Computed values

trigonal sodium fluoroberyllate (Na2BeF4) (space group P-3m1)
functional: r2SCAN
crystal density: 2.66 g/cm³
E_compound − E_competing phases: 49 meV/atom
atomisation energy per atom: 4.55 eV atom⁻¹
measured: Na2BeF4 (Pnma): density 2.47 g/cm³

SrLa2Ni3Sn3 (space group C2/m)
functional: r2SCAN
volume: 23.9 Å^3/atom

orthorhombic GdRhSb (space group Pnma)
functional: r2SCAN
largest site-resolved magnetic moment: 7.08 Bohr magnetons
Js: 0.00 T
magnitude of the spin polarisation P at the Fermi energy: 0.0 %
E(lowest non-FM order) − E(FM): -6 meV per magnetic atom

hexagonal CsMgSb (space group P63/mmc)
functional: HSEsol
calculated min. direct gap: 1.43 eV
crystal density: 3.90 g/cm³
E_compound − E_competing phases: 138 meV/atom

EuMoN2 (space group P63/mmc)
functional: PBE
modulus of rigidity: 116 GPa
modulus of elasticity in tension: 294 GPa

rhombohedral sodium hydrogen fluoride (NaHF2) (space group R-3m)
functional: r2SCAN
crystal density: 2.22 g/cm³
E_compound − E_competing phases: -31 meV/atom
atomisation energy per atom: 3.68 eV atom⁻¹
measured: density 2.14 g/cm³

orthorhombic ScFe2Si2 (space group Pbcm), NSP calculation
functional: r2SCAN
volume: 12.7 Å^3/atom
measured: ScFe2Si2 (Pbcm): volume 13.44 Å³/atom (diffraction)

triclinic Mn3CrO8 (space group P1)
functional: r²SCAN+U
ΔHf: -1.86 eV atom⁻¹

URuGe (space group Pnma), no spin
functional: r2SCAN
ΔHf: -0.42 eV atom⁻¹

TiN (space group P63/mmc)
functional: r2SCAN
volume: 9.8 Å^3/atom
measured: TiN (Fm-3m): volume 9.51 Å³/atom (diffraction)

hexagonal Ti2Co3Si (space group P63/mmc)
functional: PBEsol+DMFT at 600 K with a fixed double counting
magnetic-ion character at the poorer band edge in DMFT, set to 0 if gapless or if a wide band determines the gap: 0.0 %

orthorhombic Na2IrH7 (space group Cmcm)
functional: r2SCAN
net magnetization: 0.00 Bohr magnetons per atom